tetragonal ordered AlP₀.₂₅As₀.₇₅ (I4̄2m)
functional: HSE06@PBE
calculated bandgap energy: 2.05 eV

orthorhombic CdPbSSe (Pmm2)
functional: AM05
calculated bandgap energy: 0.93 eV

Ge8SSe7 (Pm), -1.5% biaxial strain in the (001) plane
functional: HSE06@PBE
calculated bandgap energy: 0.85 eV

double perovskite Sr₂CuTeO₆
functional: DFT-PBEsol
calculated bandgap energy: 0.29 eV

BaAlBO3F2 (P-62c), +0.75% uniaxial strain along [0001]
functional: HSE06@PBE
calculated bandgap energy: 8.24 eV
observed: unstrained BaAlBO3F2 (P-62c): optical gap 7.52 eV (UV absorption edge)

fluorite CdF₂ (Fm3̄m), lattice parameters set to CaF₂ values
functional: GW (G0W0@PBE)
calculated bandgap energy: 5.09 eV
observed: unstrained CdF2 (Fm-3m): band gap 8.0 eV (approximate)

monoclinic ordered In₀.₅Ga₀.₅N (Cm), uniaxial [010] strain of -0.5%
functional: HSE06@PBE
calculated bandgap energy: 1.34 eV
observed: In0.5Ga0.5N (alloy, wurtzite, P63mc): band gap 1.75 eV (film, 295 K, optical absorption)

Hf3S4Se2, sheet, +0.75% biaxial strain in its plane
functional: HSE06@PBE
calculated bandgap energy: 1.94 eV

β′-ZnAg
functional: vdW-DF-C09
calculated bandgap energy: 0.00 eV
observed: ZnAg (phase not stated): band gap 0 eV (metallic, no gap)

CdZn5SeTe5 (P3m1)
functional: DFT-PBEsol
calculated bandgap energy: 0.42 eV

Pt3SSe5, sheet, on the lattice of Sn3SSe5
functional: DFT-HSE06
calculated bandgap energy: 1.76 eV

ScGe2SbTe5 (P3m1), +1% uniaxial strain along [11-20]
functional: PBE0
remark: doubtful: the k-points may have missed a band edge, or a crossing of bands
calculated bandgap energy: 1.24 eV

1T-HfSe₂ (P3̄m1), at 4 gigapascals
functional: optB86b-vdW
calculated bandgap energy: 0.00 eV
observed: HfSe2 (P-3m1) at ambient pressure: band gap 1.13 eV

AuAsF4 (Cmmm)
functional: DFT-r2SCAN
calculated bandgap energy: 0.72 eV

cubic Mo₆GaAs (Pm3̄)
functional: DFT-PBE
calculated bandgap energy: 0.00 eV

wurtzite Si₀.₅Ge₀.₅, (101̄0) biaxial strain, ε = +1.6%
functional: PBE0
calculated bandgap energy: 1.46 eV
observed: Si0.5Ge0.5 (alloy, amorphous): optical gap 1.45 eV (film, hydrogenated a-Si,Ge:H, about 50 at.% Ge, glow discharge, Tauc plot)

monoclinic ordered SnS₀.₅Te₀.₂₅Se₀.₂₅ (Pm), +2.4% equibiaxial strain in (001), other strain components zero
functional: HSE06@PBE
remark: doubtful: the step to a band edge, which was taken from another method's bands, may not hold here
calculated bandgap energy: 1.23 eV

orthorhombic NiAuSn₈ (C222), (001) biaxial strain, ε = +3%
functional: LDA (VWN)
calculated bandgap energy: 0.00 eV

cubic SrF₂, (110) biaxial strain, ε = -1.6%
functional: HSE06@PBE
calculated bandgap energy: 9.17 eV

In2S2Se (P-3m1)
functional: DFT-PBEsol
calculated bandgap energy: 0.00 eV

spinel CoFe₂O₄ (Fd3̄m)
functional: DFT-r2SCAN
calculated bandgap energy: 0.00 eV

cubic ZnO (F4̄3m)
functional: GW (G0W0@PBE)
calculated bandgap energy: 1.78 eV
observed: band gap 3.27 eV (zinc blende)

tetragonal LuNbO₄ (P4̄m2)
functional: rSCAN
calculated bandgap energy: 1.66 eV

trigonal ordered AlSe₀.₇₅S₀.₂₅ (P3m1), lattice parameters set to Ga₄Se₃S values
functional: HSE06@PBE
calculated bandgap energy: 1.68 eV